Simulation summary

compound, space group, system, theory, remark, result, measured
LaOs2, P63/mmc, -, RPBE, -, formation energy from the elements -0.04 eV atom⁻¹, -
skutterudite iridium triantimonide, -, -, DFT (PBE), -, formation energy from the elements -0.33 eV atom⁻¹, "formation enthalpy = -0.4716 eV/atom (powder, high-temperature direct synthesis calorimetry)"
KSbSe2, #2, -, "HSE06, corrected for spin-orbit coupling", -, formation energy from the elements -0.76 eV atom⁻¹, -
CdIn2S4, Fd-3m, -, revPBE, -, ε_inf 7.22, electronic permittivity = 6.5
Sr2SnS3F2, #62, -, optB88-vdW, -, formation energy from the elements -2.37 eV atom⁻¹, -
delafossite CuInO2, R-3m, -, PBE+D3, the highest of several in any direction, LO phonon frequency at Γ 686 1/cm, -
aluminum bromide (AlBr3), #14, -, optB86b-vdW, -, formation energy from the elements -1.08 eV atom⁻¹, "formation enthalpy = -527.2 kJ/mol (298.15 K, evaluated thermochemical table)"
CsCl-type ruthenium aluminide, -, -, RPBE, -, a-axis lattice constant 3.021 angstrom, a = 2.992 Å (diffraction)
orthorhombic samarium aluminate, -, -, revPBE, -, V/N 11.0 Å3/atom, volume = 10.46 Å³/atom (diffraction)
LaRu4P12, Im-3, -, rVV10, -, V/N 16.2 Å3/atom, -
rock-salt LaN, Fm-3m, -, r2SCAN meta-GGA, -, V/N 18.8 Å3/atom, volume = 18.30 Å³/atom (diffraction)
NiAs-type manganese arsenide, -, -, AM05, -, formation energy from the elements -0.22 eV atom⁻¹, formation enthalpy = -59.9 kJ/mol (powder)
spinel cadmium chromium selenide, -, -, rVV10, -, formation energy from the elements -0.50 eV atom⁻¹, -
C14 TiCr2, -, -, r²SCAN+D4, -, bulk modulus 214 GPa, bulk modulus = 159 GPa (C14)
brownmillerite dicalcium ferrite, -, -, rVV10, in its own antiferromagnetic order, magnetic moment per atom 0.00 μ_B/atom, -
NaV2O4, #15, -, PBE0, -, magnetic moment per atom 0.43 μ_B/atom, -
A15 Zr3Au, -, -, DFT (PBEsol), -, V/N 20.2 Å3/atom, volume = 20.64 Å³/atom (diffraction)
Li2O, Fm-3m, -, r²SCAN+rVV10, -, bulk modulus 89 GPa, bulk modulus = 90 GPa (anti-fluorite)
NaOsO3, Pnma, -, revPBE, -, formation energy from the elements -1.11 eV atom⁻¹, -
L12 NbRh3, -, -, optB88-vdW, -, V/N 14.8 Å3/atom, volume = 14.34 Å³/atom (diffraction)
rutile manganese(II) fluoride, -, -, PBE0, -, formation energy from the elements -2.93 eV atom⁻¹, formation enthalpy = -795.5 kJ/mol (298 K)
zinc arsenide (Zn3As2), #137, based on the r2SCAN crystal structure, "G0W0 and the Wannier-Mott model, for the lowest exciton, which may be dark or indirect", with the binding by the Wannier–Mott model, calculated optical gap 0.57 eV, Zn3As2 (α): band gap = 0.93 eV (298 K)
holmium orthoferrite (HoFeO3), -, -, DFT (PBE), -, static dielectric constant ε0 53.0, -
Na2Mg(CO3)2, #148, -, vdW-DF3-opt2, -, G (polycrystalline average) 39.9 GPa; Young's modulus (isotropic average) 102 GPa; isotropic transverse contraction ratio 0.272; elastic stiffness coefficient c11 180 GPa; elastic stiffness coefficient c12 48.5 GPa; elastic stiffness coefficient c13 33.5 GPa, -